We ran r2SCAN+rVV10 on In2MgSeS3 in C2/m, #12 and found that its average volume per atom is 23 Å³/atom. We ran r2SCAN on Na2PdSnSe4 in I4/mcm and found that its magnetization M is 0.0 μB per atom. We ran r2SCAN on a (001)-oriented surface of magnesium metasilicate post-perovskite and found that its surface energy is 1.2 J m⁻². When Sc2ON in Fd-3m is calculated with r2SCAN, the average volume per atom is 11 Å³/atom. When Al4SiC4 in Pmmn is calculated with DD-r2SCANH, the theoretical band-gap energy is 2.2 eV. Experimentally, Al4SiC4 (hexagonal wurtzite-type Al4SiC4, P63mc) has a band gap of 2.5 eV (phase modulated spectroscopic ellipsometry). When CrB2O6 in P-1 is calculated with r2SCAN, the average volume per atom is 14 Å³/atom. We ran r2SCAN on MnTiGe in P-62m, #189 and found that its magnetization M is 0.9 μB per atom. When Nb3F7 in I4/mmm, #139 is calculated with HSE06, the theoretical band-gap energy is 1.7 eV. When bismuth oxyselenide in I4/mmm, #139 is calculated with r2SCAN+rVV10, the surface energy γ of the (001) face with its energetically favored termination is 0.69 J m⁻². When the (10-10) surface of La5Bi3 in P63/mcm is calculated with r2SCAN+rVV10, the surface energy is 0.9 J m⁻². We ran r2SCAN+D4 on Ta2Sc3S10 in C2/m, #12 and found that its energy above the lowest-energy combination of other phases is 61 meV/atom. We ran r2SCAN+rVV10 on AlGa3In2As6 in P1, #1 and found that its formation energy from the elements is -0.4 eV per atom.